DFT results

[PBEsol] orthorhombic intermetallic CaCoIn (Pnma): E_f = -0.05 eV per atom
[r2SCAN] trigonal indium gallium phosphide In5GaP6 (P3m1), -2% biaxial strain in the (0001) plane: volume per atom = 24.1 A^3/atom
[LDA] tetragonal intermetallic MoCo2Pt (I4/mmm), at 10 GPa: density of electronic states g(E) within roughly 0.4 eV on either side of the Fermi level = 1.210 states/eV per atom, maximum local spin moment = 0.349 Bohr magnetons
[v2-sregTM] SrCrO2 (P4/mmm) (remark: not the ground state): net magnetic moment μ = 0.74 μ_B/atom
[rVV10] orthorhombic C3H5Cl5NNb (Pna2_1): lowest optical-branch frequency at the BZ center (negative for an imaginary mode) = 23.94 cm^-1
[PET-MAD-S 1.6 (machine-learned potential)] tetragonal scandium zinc antimonide Sc2ZnSb4 (P-4m2) (remark: without LO-TO splitting): top zone-centre optical mode = 193 cm^-1
[BLYP] zircon-type HfSiO4, +1.5% uniaxial strain along [110]: calculated E_gap = 5.26 eV; vs experimental value: unstrained HfSiO4 (amorphous): band gap 6.0 eV
[r²SCAN+D3(BJ)-ATM] monoclinic C16H12O2 (P2_1): E_f = -0.14 eV per atom
[WC] UPd2Sn3 (P6/mmm) (remark: not the ground state): density of electronic states g(E) within roughly 0.2 eV on either side of the Fermi level = 1.380 states/eV per atom, spin polarisation near the Fermi level = 66.66 %, maximum local spin moment = 2.566 Bohr magnetons
[MACE-MPA-0 (machine-learned potential)] BaRhWO6 (P312): lowest optical-branch frequency at the BZ center (negative for an imaginary mode) = 75.34 cm^-1
[PET-OMat-S (machine-learned potential)] orthorhombic intermetallic HfZrNi2Au (Cmmm), +2% biaxial strain in the (001) plane: elastic strain energy = 6.603 meV/atom, average in-plane stress (tensile positive) = 3.386 GPa
[r2SCAN] tetragonal cobalt boride Co2B (I4/mcm), at 7.5 GPa: volume per atom = 8.4 A^3/atom; vs experimental value: Co2B (I4/mcm) at ambient pressure: volume 8.85 Å³/atom (diffraction)
[PET-OMAD-S (machine-learned potential)] tetragonal tantalum molybdenum carbide Ta3MoC4 (I4/mmm): Voigt–Reuss–Hill shear modulus = 153.4 GPa, E_VRH = 395.4 GPa, C11 = 642.9 GPa, C12 = 151.5 GPa, C13 = 140.6 GPa, C33 = 657.6 GPa
[r2SCAN] tetragonal intermetallic WPd4 (I4/m) (remark: doubtful: the average over energy may be far from the value at the Fermi level itself, and can even change the other way): density of electronic states g(E) within roughly 0.2 eV on either side of the Fermi level = 0.703 states/eV per atom
[r2SCAN] TaNbCo4 (P-3m1): volume per atom = 13.0 A^3/atom
[r²SCAN+rVV10] rhombohedral MgY2SiO6 (R-3): E_f = -3.56 eV per atom